First-principles data

Sc2Hf2O7 (space group C2/m)
functional: BLYP
cell volume per atom: 15.3 Å^3/atom

GdPdZn₂Al (space group Imm2)
functional: DFT-HSE06
cell volume per atom: 18.8 Å^3/atom

ZrHf₂S₃Se₃ (space group P3m1)
functional: optB88-vdW
cell volume per atom: 24.1 Å^3/atom

Cu₃PSe₄ (space group P4̄3m), +1% (001) biaxial strain
functional: HSE03
cell volume per atom: 21.0 Å^3/atom
expt.: unstrained Cu3PSe4 (Pmn21): volume = 20.45 Å³/atom (diffraction)

InGeSb (space group P6₃mc)
functional: DFT-PBEsol
cell volume per atom: 25.7 Å^3/atom

InAlBAs₃ (space group Pmn2₁)
functional: DFT-r2SCAN
cell volume per atom: 21.1 Å^3/atom

Cd2HgS3 (space group P63mc)
functional: PET-OMat-S (machine-learned potential)
cell volume per atom: 26.5 Å^3/atom

2H-YCuO₂ (space group P6₃/mmc), uniaxial [0001] strain of -1.6%
functional: MS-B86bl
cell volume per atom: 15.6 Å^3/atom

MgZnGa (space group F4̄3m)
functional: GAM
cell volume per atom: 21.0 Å^3/atom

TiCoAl5 (space group P4/mmm)
functional: OFR2
cell volume per atom: 14.9 Å^3/atom

MgAuPdZn (space group F4̄3m)
functional: rSCAN
cell volume per atom: 15.6 Å^3/atom

orthorhombic tridymite (SiO₂) (space group C222₁)
functional: DFT-r2SCAN
cell volume per atom: 14.9 Å^3/atom
expt.: volume = 15.08 Å³/atom (diffraction)

Sr6AgN (space group C2/m)
functional: DFT (LDA)
cell volume per atom: 34.9 Å^3/atom

Ca3S2Se (space group P-3m1), -2.4% biaxial strain in the (10-10) plane
functional: PET-MAD-S 1.6 (machine-learned potential)
cell volume per atom: 23.4 Å^3/atom

K₄CdAs₂ (space group R3̄m)
functional: DFT-PBEsol
cell volume per atom: 37.3 Å^3/atom
expt.: volume = 38.42 Å³/atom (diffraction)

Ga₂SiSe (space group I4̄2d)
functional: PBEsol+D3
cell volume per atom: 23.0 Å^3/atom

TaNi₂Si₂ (space group I4/mmm)
functional: MACE-MPA-0 (machine-learned potential)
cell volume per atom: 12.7 Å^3/atom

LaPtCu₄ (space group F4̄3m)
functional: DFT-r2SCAN
cell volume per atom: 15.3 Å^3/atom

Zn₂PtAg (space group Pmmm)
functional: DFT-PBEsol
cell volume per atom: 14.6 Å^3/atom

CaLa₂InS (space group P4/mmm)
functional: WC
cell volume per atom: 31.3 Å^3/atom

TlPbGaCl₆ (space group P3)
functional: PET-MAD-S 1.6 (machine-learned potential)
cell volume per atom: 26.9 Å^3/atom

ZrMoSi (space group P-62m)
functional: MACE-MPA-0 (machine-learned potential)
cell volume per atom: 16.8 Å^3/atom

ordered Sr₀.₂₅Ca₀.₇₅AuP (space group C2/m)
functional: DFT-r2SCAN
cell volume per atom: 21.4 Å^3/atom

ordered MgS₀.₈Te₀.₂ (space group I4̄)
functional: AM05
cell volume per atom: 24.6 Å^3/atom